Computed values

* CuBr2 (space group C2/m), -1.6% biaxial strain in the (001) plane: r2SCAN+D3(BJ) DOS near E_F (about ±0.2 eV) 0.678 states/eV per atom, average Fermi velocity 3.433 10⁵ m/s, ΔE vs. the undeformed cell 2.788 meV per atom, average in-plane normal stress (+ tensile, − compressive) -1.086 GPa
* IrCo2 (space group #164), -1.2% uniaxial strain along [0001]: MACE-MPA-0 (machine-learned potential) (remark: not the ground state) ΔE vs. the undeformed cell 2.229 meV per atom, uniaxial stress (tension positive) -4.808 GPa
* Al4P2BiSb (space group #25), +2.4% uniaxial strain along [010], other dimensions held: PBE0 calculated smallest valence-to-conduction band gap at the same k-point 1.426 eV
* Zn4ZrP2As2 (space group #123): GGA-PBE DOS near E_F (about ±0.2 eV) 0.174 states/eV per atom
* CaCu2O4 (space group #88), -4.5% biaxial strain in the (001) plane: GGA-PBEsol ΔE vs. the undeformed cell 30.93 meV per atom, average in-plane normal stress (+ tensile, − compressive) -10.43 GPa
* Al5PSb4 (space group R3m): rSCAN average electron effective mass 0.17 m₀
* KRbCu2F6 (space group #225): GGA-PBEsol enthalpy of formation -2.10 eV per atom
* InGa2AlO6 (space group #146), +1.5% uniaxial strain along [0001]: HSE06@PBE calculated bandgap 4.30 eV
* Sn2SSe (space group Pmc21): rVV10 calculated bandgap 0.69 eV
* Al4SbPAs2 (space group #6), -3% biaxial strain in the (001) plane: GGA-PBEsol ΔE vs. the undeformed cell 21.14 meV per atom, average in-plane normal stress (+ tensile, − compressive) -4.882 GPa
* Ti4CoAl7 (space group Imm2): EAM (force field) cell volume per atom 16.5 A^3/atom
* HfWO5 (space group #107): HSE calculated bandgap 2.96 eV
* MnZnS2 (space group Cm), +0.5% biaxial strain in the (001) plane: r2SCAN+rVV10 calculated bandgap 2.08 eV
* ditantalum pentoxide (space group #25), +0.8% uniaxial strain along [010]: GGA-PBE calculated bandgap 1.97 eV; vs expt.: Ta2O5 (phase not stated): band gap = 4.0 eV (n-type)
* Cd6S2Se3Te (space group P3m1): MACE-MPA-0 (machine-learned potential) cell volume per atom 29.9 A^3/atom
* trigonal antimony(III) iodide: PBE+D3(BJ) static dielectric constant ε_0 16.2; vs expt.: static permittivity = 9.1 (at 3.75e8 Hz)
* Co4InBi (space group P-6m2), at 6 GPa: GGA-PBEsol cell volume per atom 13.4 A^3/atom
* In3AlN4 (space group #6), +3% biaxial strain in the (001) plane: LAK average electron effective mass 0.12 m₀
* gadolinium orthogallate (space group #161): GGA-PBEsol magnetic moment 1.40 μB/atom
* BiRuTi2O6 (space group #146): LAK DOS near E_F (about ±0.2 eV) 0.312 states/eV per atom
* ScSbCo2O6 (space group #146): r²SCAN magnetic moment 0.00 μB/atom
* zinc monoxide (space group #186): GGA-PBEsol (remark: without LO-TO splitting) ω_max(Γ) 541 cm⁻¹
* niobium monophosphide (space group #225): r²SCAN DOS near E_F (about ±0.2 eV) 0.685 states/eV per atom, average Fermi velocity 7.331 10⁵ m/s
* HfZr2TiO8 (space group #6): PET-OMat-S+D3(BJ) (machine-learned potential) cell volume per atom 11.3 A^3/atom
* inverse spinel triiron tetraoxide, +1.6% biaxial strain in the (001) plane: r²SCAN DOS near E_F (about ±0.4 eV) 0.442 states/eV per atom, maximum local spin moment 3.803 μ_B; vs expt.: unstrained Fe3O4 (Fd-3m): ordered moment = 3.82 μB (single crystal, for Fe, 298 K, A (tetrahedral) site, 1.2% Ti, room temperature uncertain)
* Zr2GeSiO8 (space group #82): GGA-PBE lattice parameter a 4.844 Å, c lattice constant 10.66 Å, volumetric mass density 5.459 g/cm^3, average nearest-neighbor distance 1.801 Å, distance from silicon to the closest atom in its first coordination shell 1.674 Å, d_max from Si to its first coordination shell 1.674 Å
* MgAg2SiS4 (space group I-4): BLYP directionally averaged hole effective mass (harmonic mean) 1.193 m₀, Hill shear modulus 16.57 GPa, modulus of elasticity (Hill average) 44.84 GPa, C11 67.82 GPa, C12 43.82 GPa
* TiNbVN3 (space group C2/c): GGA-PBEsol (remark: doubtful: it includes the strain energy of another functional's geometry) enthalpy of formation -1.44 eV per atom
* Ti2Nb3CrN6 (space group #156), +2% uniaxial strain along [11-20]: r²SCAN magnetic moment 0.20 μB/atom
* red copper oxide (space group #224), -1.5% uniaxial strain along [001]: MACE-MPA-0+D3(BJ) (machine-learned potential) cell volume per atom 12.7 A^3/atom; vs expt.: unstrained Cu2O (Pn-3m): volume = 12.96 Å³/atom (diffraction)
* LiCr3Co2O8 (space group #160): r²SCAN magnetic moment 0.36 μB/atom
* Si7C6Ge (space group #8), at 4 GPa: GFN1-xTB (tight binding) DOS near E_F (about ±0.4 eV) 0.127 states/eV per atom